EuCu4P3 (P4/mmm): theory against experiment

Volume. Calculations give 15.31 Å³/atom with DFT-HSE06, 14.44 Å³/atom with DFT-PBEsol, 14.93 Å³/atom with DFT-r2SCAN, 14.28 Å³/atom with LDA+U, 15.14 Å³/atom with SevenNet-0 (machine-learned potential), 14.71 Å³/atom with r²SCAN+rVV10 and 15.56 Å³/atom with optPBE-vdW. Experiment gives 15.31 Å³/atom (293 K, diffraction).

Lattice constant c. Calculations give 7.384 Å with DFT-PBEsol. In the lab it is 7.44 Å (293 K, diffraction).

Lattice constant a. Calculations give 3.956 Å with DFT-PBEsol. In the lab it is 4.058 Å (293 K, diffraction).